1. NbTaLi2O6 in R-3, #148: SevenNet-l3i5 (machine-learned potential) incompressibility 138 GPa
2. Sr2CN2Cl2 in C2/m, #12: revPBE+D3(BJ) volume per atom 21.4 A^3/atom; vs experiment: volume = 20.98 Å³/atom (diffraction)
3. Zn2Cd2S3Te in P3m1, #156: PBEsol calculated gap between the highest occupied and lowest unoccupied levels 0.000 eV
4. AlGa2In2As5 in Cm, #8, (010) slab, 4.1 Å thick film: LDA EA 3.89 eV
5. Bi5Si3 in Pm-3m: r2SCAN formation enthalpy 0.50 eV per atom
6. MnKP in P4/nmm, #129, (100) slab, 3.8 Å thick film: PBE (remark: not the ground state) surface energy σ 0.65 J/m2
7. PtS2 in P-3m1, sheet, 4 layers: rSCAN E_vac − E_VBM 5.57 eV
8. Al4PBi2Sb in P3m1, neutral P vacancy, 32-atom cell, from the pure elements: PET-MAD-S 1.6 (machine-learned potential) formation enthalpy 3.70 eV
9. hexagonal-diamond germanium, (11-20) slab, 4.1 Å layer with hydrogen surface passivation: PBEsol E_vac − E_VBM 5.38 eV
10. SbSeI (antimony selenoiodide) in Pnma, #62, S_{Se} defect, site fraction 1/8: PBE+D3(BJ) unit cell dimension a 8.600 Å, b lattice parameter 4.104 Å, cell length c 10.39 Å, average of the 3 shortest interatomic distances from the doping site 2.634 Å, ΔV_atom/V_atom -0.714 %
11. L12 AlFe3 in Pm-3m: PBEsol volume per atom 11.7 A^3/atom
12. Hf2Si3C5 in P3m1, neutral Si-on-C antisite (site 4 of 5), 30-atom cell, from the pure elements: PBEsol formation enthalpy 1.70 eV
13. NiBr2 (nickel dibromide) in R-3m, #166, In_{Ni} defect, 14.3% In substitution: PBE+D3(BJ) total spin moment per cell 11 μ_B, highest spin moment of any atom 1.312 μ_B
14. VScZr5Te2 in Amm2, #38: PET-MAD-S 1.6 (machine-learned potential) VRH shear modulus G 46.00 GPa, Hill-averaged Young's modulus 119.3 GPa, frequency of the highest optical mode at Γ in the computed cell 260.4 1/cm, E_mix (ref. Zr6VTe2 and Sc6VTe2, both P-62m) 25.73 meV/atom, VRH Poisson's ratio 0.297, v_L (polycrystal) 4.813 km s⁻¹
15. NaH in Fm-3m, (110) surface, 8.5 Å film: revPBE calculated band gap 2.73 eV
16. GaNi6Si in P4/mmm, #123, Co_{Ni} defect (next to 4 Ga and 8 Ni), site fraction 1/24: PBEsol unit cell dimension a 3.495 Å, cell length c 6.997 Å, average of the 12 shortest interatomic distances from the doping site 2.498 Å, ΔV_atom/V_atom 0.043 %
17. LaYSiGeO7 in P1, #1: r2SCAN electron band mass 0.51 m₀
18. rock salt calcium sulphide in Fm-3m, #225, (001) slab, 14.1 Å thick film: PBEsol average nearest-neighbor distance 2.794 Å, film thickness t from the outermost nuclear positions 11.34 Å, minimum nearest-neighbour distance 2.758 Å
19. Cd5S2SeTe2 in Cm, #8, Br_{Te} defect (site 2 of 2), site fraction 1/6: r2SCAN calculated max. energy gap near E_F 0.217 eV, calculated gap between the highest occupied and lowest unoccupied levels 0.000 eV
20. PdK2BrCl3 in Amm2, #38: HSE06 calculated band gap 2.78 eV
21. BaHCl (barium hydride chloride), (100) film, thickness ≈ 9 Å, Sr substituted for the outermost Ba: PBE0@PBE E_vac − E_VBM 6.73 eV
22. ilmenite-type ZnTiO3 in R-3: SevenNet-l3i5 (machine-learned potential) volume per atom 10.7 A^3/atom
23. In2GaP2As in Imm2, (100) surface, 8.2 Å film: r2SCAN+D3(BJ) (remark: doubtful: it includes the strain energy of another functional's geometry) surface energy σ 0.81 J/m2
24. Al2Th in P6/mmm, #191, (11-20) slab, 4.4 Å thick film: r2SCAN work function Φ 4.02 eV